How well do first-principles methods describe CsTc(O2)2NCl (P212121)?

Volume: lab: 19.44 Å³/atom (diffraction) | calculated: r2SCAN 19.72 Å³/atom